Computed values

When Pt<sub>4</sub>TiZr<sub>2</sub>Si<sub>4</sub> (#71) is calculated with PET-OMat-S (machine-learned potential), the ΔE<sub>f</sub> is -0.93 eV atom⁻¹.
When HgAuS (#12) is calculated with DFT-r2SCAN, the minimum interatomic distance is 2.310 Å.
We ran DFT-r2SCAN on La7In (Fm-3m) and found that its density of states N(E) averaged over approximately E<sub>F</sub> ± 0.4 eV is 1.381 states/eV per atom.
When NiBaF<sub>4</sub> (#36) is calculated with DFT-r2SCAN, the lattice parameter a is 4.166 Å, the b-axis lattice constant is 14.40 Å, the unit cell dimension c is 5.785 Å, the theoretical density is 5.205 g/cm³, the average nearest-neighbor distance is 2.088 Å and the minimum interatomic distance is 1.946 Å. When it is measured, a = 4.14 Å (on the paper's own axes).
When Au2N4TeSe (P1) is calculated with OFR2, the conduction-band effective mass is 0.82 m0.
When Bi<sub>5</sub>Ga<sub>2</sub>Ba<sub>5</sub> (#12) is calculated with DFT-PBEsol (remark: without LO-TO splitting), the highest optical phonon frequency at Γ is 169 cm^-1.
We ran r²SCAN+SOC on Si<sub>11</sub>C (#156) and found that its density of states N(E) averaged over approximately E<sub>F</sub> ± 0.4 eV is 0.058 states/eV per atom.
We ran DD-r²SCANH on AsNbO<sub>4</sub> (#2) and found that its theoretical largest energy gap near the Fermi level is 4.478 eV and its theoretical gap between the highest occupied and lowest unoccupied levels is 4.478 eV.
We ran r²SCAN-L on the (11-20) surface of PdAg (P-6m2) (5.6 Å film) and found that its density of states N(E) averaged over approximately E<sub>F</sub> ± 0.2 eV is 0.700 states/eV per atom.
We ran r²SCAN+rVV10 on a neutral Mo vacancy in Mo2CoNi (P4/mmm) (32-atom cell) and found that its density of states N(E) averaged over approximately E<sub>F</sub> ± 0.4 eV is 0.791 states/eV per atom, its spin polarisation of the electronic states near the Fermi level is 7.48 %, its net spin magnetization integrated over the cell is 7.35 μB and its maximum site-projected spin moment is 1.392 μB.
We ran DFT-PBEsol on Pt<sub>3</sub>Ru(110) (#123) (5.8 Å film) and found that its work function φ is 5.56 eV.
We ran DFT (LDA) on Ti<sub>5</sub>CN<sub>4</sub>(001) (#139) (10.6 Å film) and found that its theoretical band-gap energy is 0.00 eV.
We ran EAM (force field) on the (100) surface of TiCu3 (Pmmn) (8.5 Å film) and found that its specific surface energy is 1.55 J/m2.
When a neutral vacancy on the O sublattice (next to 2 Ni and 1 Te) in NiTeO<sub>4</sub> (#2) (36-atom cell) is calculated with DFT-r2SCAN, the net spin magnetization integrated over the cell is 0.000 μB and the maximum site-projected spin moment is 1.677 μB.
We ran r²SCAN+rVV10 on the (10-10) surface of Sc3AgIn2 (P-3m1) (12.8 Å film) and found that its work function φ is 3.68 eV.
When a Hf-on-Sc substitution in Al<sub>9</sub>Sc<sub>2</sub>Mg (#123) (1 in 8) is calculated with SevenNet-0 (machine-learned potential), the substitution energy E<sub>sub</sub> is 0.08 eV.
We ran DFT-PBEsol on ZnCd<sub>4</sub>Se<sub>2</sub>S<sub>3</sub> (#1) and found that its reciprocal of the direction-averaged inverse hole effective mass is 0.245 m0 and its formation energy referenced to the I-4 phases of Cd<sub>4</sub>ZnS<sub>5</sub> and Cd<sub>4</sub>ZnSe<sub>5</sub> is 3.206 meV/atom.
When a neutral vacancy on the N sublattice (next to 3 Mo and 3 W) in MoW<sub>2</sub>Ta<sub>2</sub>N<sub>5</sub> (#187) (40-atom cell) is calculated with HSE03, the density of states N(E) averaged over approximately E<sub>F</sub> ± 0.4 eV is 0.279 states/eV per atom.
When neutral antisite Zn on the Mg sublattice (site 1 of 2) in Zn<sub>4</sub>Mg<sub>2</sub>SSe<sub>5</sub> (#156) (48-atom cell, from the pure elements) is calculated with DFT (LDA) (remark: doubtful: it includes the strain energy of another functional's geometry), the formation energy is 1.23 eV.
When the point defect $\mathrm{Bi_{Te}}$ in AgCuAl$_2$Te$_4$ (I$\bar{4}$, No. 82) (1 in 16) is calculated with DFT-PBEsol, the substitution energy E<sub>sub</sub> is 1.56 eV.
When a (001) film of SnHf<sub>2</sub> (about 14 Å thick, with Nb for the outermost Hf) is calculated with TM, the work function φ is 3.70 eV.
When a vanadium-on-Hf substitution in Hf<sub>6</sub>O (#148) (1 in 24) is calculated with DFT-PBEsol, the substitution energy E<sub>sub</sub> is 1.13 eV.
We ran DFT-HSE06 on a Mg-on-Ti substitution (next to 6 Pt, 4 Ti and 2 Zn) in ZnPt<sub>2</sub>Ti<sub>3</sub> (#51) (1 in 12) and found that its density of states N(E) averaged over approximately E<sub>F</sub> ± 0.4 eV is 0.387 states/eV per atom, its spin polarisation of the electronic states near the Fermi level is 12.05 %, its net spin magnetization integrated over the cell is 7.253 μB and its maximum site-projected spin moment is 0.734 μB.
We ran DFT (LDA) on Ru<sub>5</sub>Mo<sub>2</sub> (#166) (remark: doubtful: it includes the strain energy of another functional's geometry) and found that its ΔE<sub>f</sub> is 0.16 eV atom⁻¹.